Task: estimate the HSE06 result for elpasolite Cs2LiYCl6 (space group Fm-3m).
Answer: calculated direct gap Eg^dir 6.36 eV
Experiment gives it a band gap of 7.5 eV (estimate from optical spectroscopy).

Task: estimate the PBE result for B2 TiPd (space group Pm-3m).
Answer: calculated E_gap 0.00 eV

Task: estimate the HSE06 result for H3 Li1 Mg1 (space group R3c).
Answer: calculated direct gap Eg^dir 5.45 eV

Q: What does PBEsol against the same mixture give for As1 I3 Ra3 (space group Pmmm) (compare: mixture)?
A: The energy above the competing phase assemblage at the GGA-PBEsol level is 47 meV atom⁻¹.

Q: What does r2SCAN give for YCo4B4 (space group P42/nmc) (no spin)?
A: The bulk modulus B0 is 245 GPa.

Q: What does r2SCAN give for Ce3 O8 Pu1 (space group Cmmm)?
A: The ΔHf is -3.68 eV atom⁻¹.

Task: estimate the r2SCAN result for Cu1 Li2 P1 (space group P63/mmc).
Answer: net magnetic moment μ 0.00 μB per atom

Q: What does r²SCAN+U+rVV10 give for Fe1 I6 Nb1 (space group P1) (remark: the magnetic order is undecided)?
A: The largest atom-resolved magnetic moment is 3.59 Bohr magnetons, the saturation magnetisation μ_0M_s is 0.12 T and the lowest energy among non-FM spin configurations, referenced to FM is -6 meV per magnetic atom.

Task: estimate the PBEsol+DMFT at 600 K with a fixed double counting result for As1 Ti1 V1 (space group I4/mmm) (double counting: fixed, kelvin: 600).
Answer: magnetic-ion contribution to the states at the poorer edge of the DMFT gap (0 if there is no gap or a wide band sets it) 0.0 %

Task: estimate the HSE06 result for thallous iodide (space group R3m).
Answer: calculated direct gap Eg^dir 2.92 eV
Experiment gives TlI (Cmcm) a band gap of 2.8 eV.

Task: estimate the r2SCAN result for Ca1 Hf1 N2 (space group P63/mmc).
Answer: high-frequency dielectric constant ε∞ (r2SCAN) 8.02

Q: What does r2SCAN give for C2 Zr3 (space group Fddd)?
A: The atomic volume is 15.7 Å³/atom.

Q: What does r²SCAN+U+rVV10 give for Br6 K2 Mn1 (space group I4/m)?
A: The calculated direct gap Eg^dir is 0.27 eV.

Q: What does r2SCAN give for B2 Ni2 Sc1 (space group I4/mmm)?
A: The shear modulus G is 121 GPa and the modulus of elasticity in tension is 306 GPa.

Q: What does PBE give for Rb2Se (space group P42/mnm)?
A: The calculated E_gap is 1.18 eV.

Q: What does HSEsol give for Br6 Cs2 Ge1 (space group Fm-3m)?
A: The atomic volume is 33.8 Å³/atom.